Simulation summary

According to rev-vdW-DF2, InHO [P-1] has a lattice constant a of 3.433 Å, a lattice constant b of 3.441 Å, a lattice constant c of 9.191 Å, a density of 4.661 g/cm³ and a mean distance to the nearest neighbour of 1.676 Å. According to r2SCAN+D3(BJ), MgSn3O4 [P4mm] has a lattice constant a of 3.823 Å, a lattice constant c of 9.473 Å, a density of 5.331 g/cm³, a mean distance to the nearest neighbour of 2.123 Å, a shortest distance from Sn to its first shell of neighbours of 2.195 Å and a longest distance from Sn to its first shell of neighbours of 2.255 Å. At the r²SCAN level, MgPb3Sn2Se6 [P3m1] (uniaxial strain ε = -1% along [11-20]) shows a lattice constant a of 4.240 Å, a lattice constant c of 21.06 Å, a density of 6.918 g/cm³, a mean distance to the nearest neighbour of 2.972 Å, a shortest distance from Se to its first shell of neighbours of 2.819 Å and a longest distance from Se to its first shell of neighbours of 3.097 Å. According to r²SCAN, CoIn8 [P-62m] (-0.75% biaxial strain in the (0001) plane) has a lattice constant a of 7.733 Å, a lattice constant c of 4.043 Å, a density of 7.753 g/cm³, a mean distance to the nearest neighbour of 2.794 Å, a shortest distance from In to its first shell of neighbours of 2.723 Å and a longest distance from In to its first shell of neighbours of 3.217 Å. According to r²SCAN, MnVB6 [Cm] has a lattice constant a of 7.445 Å, a lattice constant b of 2.957 Å, a lattice constant c of 5.843 Å, a density of 4.710 g/cm³, a mean distance to the nearest neighbour of 1.820 Å and a β of the conventional cell of 110.6 °. Experimentally, Ba4AgAuO6 (Cmcm) has a = 13.275, b = 5.782, c = 11.396 Å (diffraction, on the paper's own axes). At the r²SCAN level, Ba4AgAuO6 [Cmcm] (at 15 GPa) shows a lattice constant a of 13.00 Å, a lattice constant b of 5.486 Å, a lattice constant c of 10.69 Å, a density of 8.278 g/cm³, a mean distance to the nearest neighbour of 2.194 Å and a shortest distance from O to its first shell of neighbours of 1.982 Å. According to r2SCAN+D3(BJ), ordered WS0.5Se1.5 [Imm2] has a lattice constant a of 3.266 Å, a lattice constant b of 25.92 Å, a lattice constant c of 5.650 Å, a density of 8.841 g/cm³ and a mean distance to the nearest neighbour of 2.487 Å. Experiment gives C20H14N2O8 (P-1) a = 10.261, b = 12.294, c = 3.775 Å (single crystal, 296 K, single-crystal diffraction, on the paper's own axes). At the r2SCAN+D3(BJ) level, C20H14N2O8 [P-1] (at 2 GPa) shows a lattice constant a of 3.483 Å, a lattice constant b of 9.867 Å, a lattice constant c of 11.80 Å, a density of 1.803 g/cm³, a mean distance to the nearest neighbour of 1.140 Å and a longest distance from O to its first shell of neighbours of 1.247 Å. According to r²SCAN, ordered W0.75Mo0.25O3 [Pmm2] has a lattice constant a of 5.311 Å, a lattice constant b of 10.62 Å, a lattice constant c of 3.979 Å, a density of 6.208 g/cm³, a mean distance to the nearest neighbour of 1.820 Å and a shortest distance from W to its first shell of neighbours of 1.754 Å. When BaSrFe4O8 (P-31m) is measured, a = 5.446, c = 8.082 Å (BaCaFe4O8 type, X-ray powder diffraction). At the r²SCAN level, BaSrFe4O8 [P-31m] (remark: not the ground state) shows a lattice constant a of 5.478 Å, a lattice constant c of 8.137 Å, a density of 4.526 g/cm³ and a mean distance to the nearest neighbour of 1.999 Å. At the r2SCAN+D3(BJ) level, Zr2NbReS8 [Imm2] shows a lattice constant a of 3.374 Å, a lattice constant b of 24.62 Å, a lattice constant c of 5.852 Å, a density of 4.905 g/cm³, a mean distance to the nearest neighbour of 2.463 Å and a shortest distance from Nb to its first shell of neighbours of 2.495 Å. At the HSE06 level, In6AlAs6P [R3m] (-1% isotropic strain within the (0001) plane) shows a lattice constant a of 4.207 Å, a lattice constant c of 73.30 Å, a density of 5.305 g/cm³, a mean distance to the nearest neighbour of 2.562 Å, a shortest distance from As to its first shell of neighbours of 2.536 Å and a longest distance from As to its first shell of neighbours of 2.647 Å. Experiment gives CsPbBr3 (orthorhombic, Pnma) a density of 4.87 g/cm³ (300 K). According to HSE06, CsPbBr3 [R-3c] has a lattice constant a of 8.456 Å, a lattice constant c of 20.12 Å, a density of 4.637 g/cm³ and a mean distance to the nearest neighbour of 3.146 Å. According to r²SCAN, GeSi7 [Cm] (+1.6% biaxial strain in the (010) plane) has a lattice constant a of 13.02 Å, a lattice constant b of 3.840 Å, a lattice constant c of 6.798 Å, a density of 2.672 g/cm³, a mean distance to the nearest neighbour of 2.374 Å and a shortest distance from Ge to its first shell of neighbours of 2.398 Å. At the rVV10 level, C3H12InN [R3m] (remark: doubtful) shows a lattice constant a of 8.891 Å and a lattice constant c of 7.709 Å. At the r²SCAN level, HfNiGa [P-62m] (uniaxial strain ε = +3% along [0001]) shows a lattice constant a of 6.735 Å, a lattice constant c of 3.476 Å, a density of 11.20 g/cm³, a mean distance to the nearest neighbour of 2.550 Å, a shortest distance from Ga to its first shell of neighbours of 2.456 Å and a longest distance from Ga to its first shell of neighbours of 2.538 Å. At the HSE06+D3 level, C4Cl4S3 [P-1] (-0.75% isotropic strain within the (001) plane) shows a lattice constant a of 7.815 Å, a lattice constant b of 8.003 Å, a lattice constant c of 8.813 Å, a density of 1.929 g/cm³, a mean distance to the nearest neighbour of 1.645 Å and a shortest distance from Cl to its first shell of neighbours of 1.682 Å. At the PBEsol level, Co2PdPtNi8 [C2/m] shows a lattice constant a of 7.112 Å, a lattice constant b of 7.129 Å, a lattice constant c of 5.601 Å, a density of 10.96 g/cm³, a mean distance to the nearest neighbour of 2.476 Å and a β of the conventional cell of 108.5 °. In the lab, unstrained TaCo2 (C15, Fd-3m) shows a = 6.761 Å (298 K). In the lab, unstrained TaCo2 (α, MgZn2 type, P63/mmc) shows a density of 12.73 g/cm³ (X-ray density, X-ray diffraction). At the PBEsol level, TaCo2 [Fd-3m] (uniaxial strain ε = -3% along [111]) shows a lattice constant a of 6.614 Å, a density of 13.73 g/cm³, a mean distance to the nearest neighbour of 2.434 Å, a shortest distance from Co to its first shell of neighbours of 2.309 Å, a longest distance from Co to its first shell of neighbours of 2.368 Å and a mean transverse strain of 0.826 %. At the HSE06 level, ordered Mg0.6Hg0.4Se0.2Te0.8 [R3m] (+1% isotropic strain within the (0001) plane) shows a lattice constant a of 4.585 Å, a lattice constant c of 54.89 Å, a density of 5.302 g/cm³, a mean distance to the nearest neighbour of 2.771 Å, a shortest distance from Mg to its first shell of neighbours of 2.710 Å and a longest distance from Mg to its first shell of neighbours of 2.811 Å. According to PBEsol, Fe4CoNi15 [P4/mmm] (uniaxial strain ε = -3% along [110]) has a lattice constant a of 3.427 Å, a lattice constant c of 17.76 Å, a density of 9.258 g/cm³, a mean distance to the nearest neighbour of 2.387 Å, a shortest distance from Ni to its first shell of neighbours of 2.387 Å and a longest distance from Ni to its first shell of neighbours of 2.472 Å. According to HSE06, SrCaNi4F12 [C2/m] (-1% biaxial strain in the (001) plane) has a lattice constant a of 11.32 Å, a lattice constant b of 9.014 Å, a lattice constant c of 5.295 Å, a density of 4.077 g/cm³, a mean distance to the nearest neighbour of 2.039 Å and a shortest distance from F to its first shell of neighbours of 1.984 Å. As measured, unstrained Nb3Au2 (I4/mmm) has a = 3.38, c = 15.18 Å (diffraction). At the r²SCAN level, Nb3Au2 [I4/mmm] (uniaxial strain ε = +1.5% along [001]) shows a lattice constant a of 3.383 Å, a lattice constant c of 15.51 Å, a density of 12.58 g/cm³, a mean distance to the nearest neighbour of 2.844 Å, a shortest distance from Au to its first shell of neighbours of 2.844 Å and a longest distance from Au to its first shell of neighbours of 3.383 Å. At the r²SCAN level, Au2CuSn4 [C2/m] (+4.5% isotropic strain within the (010) plane) shows a lattice constant a of 13.35 Å, a lattice constant b of 3.974 Å, a lattice constant c of 7.399 Å, a density of 9.470 g/cm³, a mean distance to the nearest neighbour of 2.749 Å and a longest distance from Cu to its first shell of neighbours of 2.785 Å. According to r2SCAN+rVV10, ordered Bi2S0.5Se0.5Te2 [R3m] (uniaxial strain ε = -1% along [11-20]) has a lattice constant a of 4.286 Å, a lattice constant c of 61.24 Å, a density of 7.497 g/cm³, a mean distance to the nearest neighbour of 3.020 Å, a shortest distance from S to its first shell of neighbours of 3.008 Å and a longest distance from S to its first shell of neighbours of 3.029 Å. According to PBEsol, MnFeGe2 [P4/mmm] (P4/mmm site ordering, fraction of unlike pairs = 67%) has a lattice constant a of 4.071 Å, a lattice constant c of 2.859 Å, a density of 8.972 g/cm³ and a mean distance to the nearest neighbour of 2.487 Å. Measurements on KO2Cl (Cmcm) find a = 6.145, b = 6.38, c = 7.375 Å (293 K, diffraction, on the paper's own axes). At the PBEsol level, KO2Cl [Cmcm] shows a lattice constant a of 6.074 Å, a lattice constant b of 6.346 Å, a lattice constant c of 7.368 Å, a density of 2.492 g/cm³ and a mean distance to the nearest neighbour of 1.880 Å. At the r²SCAN level, La2AsN [P4/mmm] (+2.4% uniaxial strain along [110]) shows a lattice constant a of 4.154 Å, a lattice constant c of 5.812 Å, a density of 6.073 g/cm³, a mean distance to the nearest neighbour of 2.897 Å, a shortest distance from La to its first shell of neighbours of 2.897 Å and a longest distance from La to its first shell of neighbours of 2.978 Å. According to r²SCAN, Sc2Mn2CSi2 [C2/m] (ferromagnetic) has a lattice constant a of 10.23 Å, a lattice constant b of 3.615 Å, a lattice constant c of 6.598 Å, a density of 4.503 g/cm³, a mean distance to the nearest neighbour of 2.129 Å and a β of the conventional cell of 125.9 °. At the PBEsol level, Ag2FeCuAs2O8 [P-4] shows a lattice constant a of 5.659 Å, a density of 5.296 g/cm³ and a mean distance to the nearest neighbour of 1.839 Å. According to r²SCAN, Ta15Ru [Pm-3m] has a lattice constant a of 6.575 Å, a density of 16.45 g/cm³ and a mean distance to the nearest neighbour of 2.824 Å. According to r²SCAN, SrCaMgAl7 [P-4m2] (at 8 GPa) has a lattice constant a of 4.212 Å, a lattice constant c of 22.30 Å, a density of 2.861 g/cm³, a mean distance to the nearest neighbour of 2.681 Å, a shortest distance from Ca to its first shell of neighbours of 3.208 Å and a longest distance from Ca to its first shell of neighbours of 3.531 Å.